Within SevenNet-l3i5 (machine-learned potential), intermetallic HfTiCoIn (P4mm, tetragonal) (-2% uniaxial strain along [110]) is found to have an atomic volume of 17.6 Å^3/atom.
Ag2CdSiS2Se2 (C2) (+1.6% uniaxial strain along [010], other dimensions held) was studied in DFT-HSE06, where its average nearest-neighbour interatomic distance equals 2.344 Å, its shortest center-to-vertex distance in the Cd coordination polyhedron equals 2.610 Å and its first-shell Cd bond distance (max.) equals 2.691 Å.
Y<sub>3</sub>PdNiCuSi<sub>3</sub> (P-6, hexagonal) (+1.2% biaxial strain in the (0001) plane) was studied in MS1, where its electronic density of states near the Fermi level (within about 0.2 eV) equals 0.289 states/eV per atom.
titanium aluminum nitride (Ti<sub>7</sub>AlN<sub>2</sub>) (Fm-3m, cubic) was studied in BEEF-vdW, where its K<sub>0</sub> equals 161 GPa.
CoNiCu3 (Imm2) was studied in PET-OMat-S (machine-learned potential), where its K<sub>0</sub> equals 165 GPa.
intermetallic Fe<sub>6</sub>In<sub>2</sub>SnPb<sub>3</sub> (Imm2, orthorhombic) (at 9 GPa) was studied in PBEsol+DMFT (remark: not the ground state), where its maximum PM-phase persistent d-shell moment equals 1.643 μ_B, its largest unscreened (instantaneous) d-shell local moment equals 2.224 μ_B and its m*/m<sub>band</sub> equals 4.280.
Li2TlGaSe4 (I-42m) (+3% shear strain between [001] and [110]) was studied in DFT-HSE06, where its calculated min. direct gap equals 1.567 eV, its hole conductivity effective mass (directional harmonic mean) equals 0.418 mₑ, its energy relative to the unstrained structure equals 1.347 meV/atom and its shear stress component equals 0.574 GPa.
intermetallic Ir<sub>2</sub>NiCuAl<sub>6</sub> (Amm2, orthorhombic) was studied in DFT-r2SCAN, where its first-shell Ni bond distance (max.) equals 3.117 Å.
Within DFT-r2SCAN, intermetallic Ti<sub>3</sub>Rh<sub>2</sub>Cu (P-3m1, trigonal) is found to have a formation energy from the elements of -0.56 eV/atom.
rhombohedral gallium trifluoride was studied in DFT-PBEsol (remark: doubtful), where its hole conductivity effective mass (directional harmonic mean) equals 5.903 mₑ.
Within DFT-r2SCAN, NaCd2InS4 (Cm) (on the lattice of AgCd2InS4) is found to have an average nearest-neighbour interatomic distance of 2.480 Å and a mean bond length between the Na site and its 4 nearest neighbours of 2.607 Å.
Within rMS-RPBEl, intermetallic MnCoCd<sub>2</sub> (P4/mmm, tetragonal) is found to have an electronic density of states near the Fermi level (within about 0.2 eV) of 0.370 states/eV per atom, a Fermi velocity averaged over the Fermi surface of 6.802 10⁵ m/s, a spin polarization near E<sub>F</sub> of -13.44 % and a largest atomic spin magnetic moment of 3.934 μ_B.
Within DFT-PBEsol, titanium indium nitride (Ti<sub>2</sub>InN) (P6<sub>3</sub>/mmc, hexagonal) (-2.4% uniaxial strain along [1-100]) is found to have a calculated energy gap of 0.00 eV. In experiments on unstrained Ti2InN (Cr2AlC type, P63/mmc), the band gap is 0 eV (a metal, no gap).
Within rMS-RPBEl, scandium titanium bismuth phosphide (ScTi<sub>3</sub>Bi<sub>2</sub>P<sub>2</sub>) (P-3m1, trigonal) (P3m1 order with 2% unlike pairs) (remark: doubtful: it includes the strain energy of another functional's geometry) is found to have a total energy with respect to the P3m1 configuration with 24% unlike-atom pairs of -9.133 meV/atom.
Na4KI5 (R-3m) was studied in DFT-r2SCAN, where its formation energy from the elements equals -1.64 eV/atom.
Within DFT-r2SCAN, intermetallic MgZrCu (P4/nmm, tetragonal) is found to have a K<sub>0</sub> of 73 GPa.
Within RS-DDH, ordered Cd<sub>0.4</sub>Zn<sub>0.6</sub>Se (I-4m2, tetragonal) is found to have a calculated min. direct gap of 1.886 eV.
Within rev-vdW-DF2, tin(IV) selenide (R-3m, rhombohedral) is found to have an atomic volume of 26.2 Å^3/atom. As measured, SnSe2 (P-3m1) has a volume of 25.73 Å³/atom (diffraction).
Within DFT (LDA), lithium peroxide (Cmce, orthorhombic) (remark: doubtful: it relaxed to a cell whose proportions differ from the given one's by over 8%) is found to have a hole conductivity effective mass (directional harmonic mean) of 1.820 mₑ.
intermetallic BaSrMg<sub>5</sub>Au<sub>5</sub> (Pmmm, orthorhombic) was studied in AM05 (remark: doubtful: it includes the strain energy of another functional's geometry), where its formation energy from the elements equals -0.51 eV/atom.
Within DFT-HSE06, ordered In<sub>0.2</sub>Al<sub>0.8</sub>P<sub>0.8</sub>Sb<sub>0.2</sub> (R3m, rhombohedral) (+2% biaxial strain in the (0001) plane) is found to have an average electron effective mass of 0.36 mₑ.
Co5Al4Sn (P4/mmm) was studied in DFT-PBEsol, where its atomic volume equals 11.9 Å^3/atom.
Within DFT-PBEsol, intermetallic Sc<sub>3</sub>Au<sub>2</sub>Zn<sub>2</sub>Sn<sub>2</sub> (Cm, monoclinic) is found to have an electronic density of states near the Fermi level (within about 0.2 eV) of 0.567 states/eV per atom, a shear modulus (VRH average) of 44.23 GPa, a VRH-averaged elastic modulus E of 114.7 GPa, an isotropic Poisson ratio (VRH) of 0.297, an aggregate compressional wave velocity V<sub>P</sub> of 4.206 km s⁻¹ and a speed of sound (shear waves, polycrystal) of 2.261 km s⁻¹.
Within r²SCAN+D3(BJ), NbSnS4 (Pmmn) is found to have an atomic volume of 21.6 Å^3/atom.
potassium manganese bismuth chloride (KMnBiCl<sub>6</sub>) (P312, trigonal) (spins ferromagnetic) was studied in DFT-r2SCAN, where its atomic volume equals 30.3 Å^3/atom.
Within CHGNet 0.3.0 (machine-learned potential), intermetallic RuMo<sub>3</sub> (P2<sub>1</sub>/m, monoclinic) (at 12 GPa) (remark: doubtful: it relaxed to a cell whose proportions differ from the given one's by over 8%) is found to have an atomic volume of 14.8 Å^3/atom.
Within PET-OMat-S (machine-learned potential), intermetallic Ni<sub>2</sub>AuIn (P4/mmm, tetragonal) is found to have an elastic stiffness coefficient c<sub>44</sub> of 79.51 GPa, an isotropic Poisson ratio (VRH) of 0.329, an aggregate compressional wave velocity V<sub>P</sub> of 4.232 km s⁻¹, a speed of sound (shear waves, polycrystal) of 2.135 km s⁻¹ and a Debye temperature from elastic constants of 290.4 K.
SrMgNiPdSi<sub>2</sub> (P2/m, monoclinic) was studied in MS-PBEl, where its electronic density of states near the Fermi level (within about 0.4 eV) equals 0.414 states/eV per atom.
Lu<sub>2</sub>NBi (P4/nmm, tetragonal) was studied in DFT-PBEsol, where its atomic volume equals 21.2 Å^3/atom.
rubidium silver bismuth bromide (Rb<sub>2</sub>AgBiBr<sub>6</sub>) (Fm-3m, cubic) (+2% uniaxial strain along [111]) was studied in PET-OMat-S (machine-learned potential), where its atomic volume equals 37.3 Å^3/atom.
barium iron nickel phosphide (BaFeNiP<sub>2</sub>) (F222, orthorhombic) was studied in DFT-PBEsol, where its cell length a equals 5.334 Å, its lattice parameter b equals 5.336 Å, its cell parameter along the c axis equals 12.29 Å, its mass density equals 5.961 g/cc and its average nearest-neighbour interatomic distance equals 2.426 Å.
calcium thallium oxide (Ca<sub>6</sub>Tl<sub>2</sub>O) (Fm-3m, cubic) was studied in SevenNet-l3i5 (machine-learned potential), where its K<sub>0</sub> equals 24 GPa.